Computed values

zinc blende ZnS, +1% (110) biaxial strain | LDA+U | average volume per atom: 18.0 A^3/atom [experimental value: unstrained ZnS (F-43m): volume 19.78 Å³/atom (diffraction)]
SnPdS$_{4}$ in C2/m, monoclinic | DD-r2SCANH | calculated lowest direct bandgap: 1.578 eV
MoTiGe$_{2}$Si$_{2}$ in Amm2, orthorhombic, [001] axis strained uniaxially by +2% | DFT (LDA) | DOS within ~0.2 eV of E$_{F}$: 0.438 states/eV per atom | total energy per atom referenced to zero strain: 5.347 meV atom⁻¹ | uniaxial stress (tension positive): 5.993 GPa
IrLa$_{6}$O$_{12}$ in R$\bar{3}$, rhombohedral, [0001] axis strained uniaxially by +1.6% | AM05 | magnetization M: 0.16 Bohr magnetons per atom
NbTaLa$_{2}$O$_{8}$ in Cm, monoclinic | SevenNet-0 (machine-learned potential) | G$_{VRH}$: 54.66 GPa | Hill-averaged Young's modulus: 141.0 GPa | frequency of the highest optical mode at Γ in the computed cell: 783.2 cm⁻¹ | E$_{mix}$ (ref. LaTaO$_{4}$ and LaNbO$_{4}$, both Cmc21): 0.652 meV atom⁻¹ | ν$_{H}$: 0.290 | polycrystalline longitudinal sound velocity: 5.268 km s⁻¹
hexagonal molybdenum(IV) telluride, +3% [1$\bar{1}$00]/[0001] shear strain | r2SCAN+rVV10 | lowest ω$_{opt}$(Γ) (< 0 if imaginary): 21.30 cm⁻¹
Sn$_{2}$SrBaTe$_{4}$ in P2/m, monoclinic | OFR2 | calculated lowest direct bandgap: 1.306 eV
monoclinic zinc tungsten oxide | DFT-HSE06 | calculated lowest direct bandgap: 4.555 eV
AlSr$_{3}$O in Pm$\bar{3}$m, cubic | TM | DOS within ~0.2 eV of E$_{F}$: 0.973 states/eV per atom
TiSiO$_{4}$ (titanium orthosilicate) in F$\bar{4}$3m, cubic | PBE0 | calculated E$_{g}$: 6.53 eV
K$_{3}$H$_{2}$F in P$\bar{3}$m1, trigonal | DFT-PBEsol | lowest ω$_{opt}$(Γ) (< 0 if imaginary): 75.57 cm⁻¹ | mean electronic dielectric constant ε$_{∞}$: 2.547 | direction-averaged n(0): 1.596 | birefringence (n$_{e}$ − n$_{o}$): -0.018
ordered Si$_{0.625}$Ge$_{0.375}$ in P1, triclinic | GFN1-xTB (tight binding) | average volume per atom: 21.0 A^3/atom